Computed values

CdRb2F4 [No. 139] ((001) in-plane biaxial strain of -0.8%) was studied in DFT (r2SCAN), where its lattice constant a equals 4.375 Å, its lattice constant c equals 13.98 Å, its density equals 4.460 g/cm³, its mean distance to the nearest neighbour equals 2.353 Å, its shortest distance from Cd to its first shell of neighbours equals 2.188 Å and its longest distance from Cd to its first shell of neighbours equals 2.223 Å. Experimentally, unstrained CdRb2F4 (K2NiF4 type, I4/mmm) has a = 4.414, c = 13.98 Å.

Within DFT (r2SCAN), Zr2AlN [R-3m] is found to have a lattice constant a of 3.234 Å, a lattice constant c of 21.74 Å, a density of 5.652 g/cm³ and a mean distance to the nearest neighbour of 2.449 Å.

CaSr2BaO4 [No. 65] ((001) in-plane biaxial strain of -1.6%) was studied in DFT (r2SCAN), where its lattice constant a equals 7.215 Å, its lattice constant b equals 10.17 Å, its lattice constant c equals 3.685 Å, its density equals 5.118 g/cm³, its mean distance to the nearest neighbour equals 2.500 Å and its shortest distance from Ba to its first shell of neighbours equals 2.657 Å.

Within DFT (r2SCAN), Mo4WNb [No. 2] is found to have a lattice constant a of 3.175 Å, a lattice constant b of 5.266 Å, a lattice constant c of 6.353 Å, a density of 11.40 g/cm³, a mean distance to the nearest neighbour of 2.729 Å and a mean distance from Nb to its 8 nearest neighbours of 2.770 Å.

CuBa2O2Cl [No. 166] was studied in hybrid DFT (HSE06), where its lattice constant a equals 4.258 Å, its lattice constant c equals 28.77 Å, its density equals 4.473 g/cm³, its mean distance to the nearest neighbour equals 2.312 Å and its mean distance from Cu to its 2 nearest neighbours equals 1.801 Å. Measurements on it find a = 4.264, c = 28.57 Å (diffraction).

Ba4Zn [I4/m] was studied in DFT (r2SCAN), where its lattice constant a equals 11.00 Å, its lattice constant c equals 4.213 Å, its density equals 4.003 g/cm³ and its mean distance to the nearest neighbour equals 3.504 Å.

Within hybrid DFT (HSE06), Mg4KSb3 [No. 166] ((0001) in-plane biaxial strain of +1%) is found to have a lattice constant a of 4.775 Å, a lattice constant c of 37.70 Å, a density of 3.357 g/cm³, a mean distance to the nearest neighbour of 2.908 Å, a shortest distance from Mg to its first shell of neighbours of 2.740 Å and a longest distance from Mg to its first shell of neighbours of 2.993 Å.

AgAuS [P21/m] was studied in r²SCAN+D3(BJ), where its lattice constant a equals 4.085 Å, its lattice constant b equals 5.957 Å, its lattice constant c equals 5.746 Å, its density equals 8.518 g/cm³, its mean distance to the nearest neighbour equals 2.400 Å and its β of the conventional cell equals 110.0 °. In the lab, AgAuS (petrovskaite) shows a density of 9.44 g/cm³ (X-ray density).